Simulation summary

## Mo2TaTi [No. 123]
revPBE results
average volume per atom: 16.6 Å³ per atom

## cubic BaZrO3 [Pm-3m], started as P4mm
SevenNet-l3i5 (machine-learned potential) results
average volume per atom: 15.4 Å³ per atom
measured: volume = 14.73 Å³/atom (diffraction)

## Zr3HfN4 [No. 166], under uniaxial strain of -2.25% in the [0001] direction
PBEsol results
average volume per atom: 11.6 Å³ per atom

## rock-salt CdTe
PET-MAD-S 1.6 (machine-learned potential) results
average volume per atom: 28.2 Å³ per atom
measured: CdTe (F-43m): volume = 34.01 Å³/atom (diffraction)

## AlGaN2 [No. 160]
PBEsol results
average volume per atom: 11.7 Å³ per atom

## AgLi4F5 [No. 139]
SevenNet-l3i5 (machine-learned potential) results
average volume per atom: 11.2 Å³ per atom

## BaMnS3 [P63/mmc], spins alternating (0001) planes
PBE results
average volume per atom: 22.5 Å³ per atom

## Mg3CTe [No. 221], +1.6% (001) biaxial strain
PBEsol results
average volume per atom: 18.1 Å³ per atom

## Al5P2As2Sb [No. 119]
PET-OMAD-S+D3(BJ) (machine-learned potential) results
average volume per atom: 22.3 Å³ per atom

## ScGaO3 [Pm-3m]
PBE results
average volume per atom: 13.5 Å³ per atom

## SnSi3C4 [No. 215], under uniaxial strain of +1.6% in the [111] direction
PBEsol results
average volume per atom: 11.9 Å³ per atom

## PtNiGe2 [Pmc21], +1% uniaxial strain along [100]
PET-OMat-S (machine-learned potential) results
average volume per atom: 15.3 Å³ per atom

## Sr2SbNbTe6 [No. 164]
PET-OMat-S (machine-learned potential) results
average volume per atom: 36.8 Å³ per atom

## Se [No. 221]
optB86b-vdW results
average volume per atom: 22.4 Å³ per atom
measured: Se (P21/c): volume = 29.25 Å³/atom (150 K, diffraction)

## layered hexagonal ScN, wurtzite-type initial configuration
PBEsol results
average volume per atom: 13.1 Å³ per atom
measured: ScN (Fm-3m): volume = 10.94 Å³/atom (diffraction)

## Si5CGe4 [No. 160], under uniaxial strain of +2% in the [0001] direction
r²SCAN results
average volume per atom: 19.3 Å³ per atom

## NbMn10Bi5 [I422]
PBE results
average volume per atom: 19.2 Å³ per atom

## wurtzite AlN [P63mc], at 10 GPa
PBEsol results
average volume per atom: 10.1 Å³ per atom
measured: AlN (P63mc) at ambient pressure: volume = 10.43 Å³/atom (diffraction)

## SnGeO4 [No. 65], under uniaxial strain of +0.75% in the [010] direction
rigid-ion Morse (force field) results
average volume per atom: 10.7 Å³ per atom

## AlMo4Se8 [No. 216]
PET-OMat-S (machine-learned potential) results
average volume per atom: 20.8 Å³ per atom

## HfZrN2 [No. 59], under uniaxial strain of -0.75% in the [010] direction
PBE results
average volume per atom: 11.9 Å³ per atom

## HgPt3 [No. 221], +1.6% (111) biaxial strain
SCAN results
average volume per atom: 16.1 Å³ per atom

## Al2P3 [C2/m]
PBEsol results
average volume per atom: 18.9 Å³ per atom

## CrVN2 [No. 194]
PET-OMat-S (machine-learned potential) results
average volume per atom: 8.4 Å³ per atom

## Pd2Pt [No. 71]
PBE results
average volume per atom: 15.4 Å³ per atom

## NbGeCSi [No. 156]
PET-OMAD-S (machine-learned potential) results
average volume per atom: 16.1 Å³ per atom

## Ge2SiN4 [Cc], at 16 GPa
PET-MAD-S 1.6 (machine-learned potential) results
average volume per atom: 10.0 Å³ per atom

## Sn2ZnCd3O8 [No. 6]
SevenNet-l3i5 (machine-learned potential) results
average volume per atom: 12.8 Å³ per atom

## CsCl-type PtHf
PW91 results
average volume per atom: 18.5 Å³ per atom
measured: volume = 16.85 Å³/atom (diffraction)

## Tl3AsSe2S [No. 8]
PET-OMAD-S (machine-learned potential) results
average volume per atom: 27.0 Å³ per atom

## cubic GaAs, under uniaxial strain of +1.6% in the [110] direction
PBE+D3(BJ) results
average volume per atom: 23.4 Å³ per atom
measured: unstrained GaAs (F-43m): volume = 22.59 Å³/atom (diffraction)

## PtPd2Cs2S4 [No. 69]
PBEsol results
average volume per atom: 26.1 Å³ per atom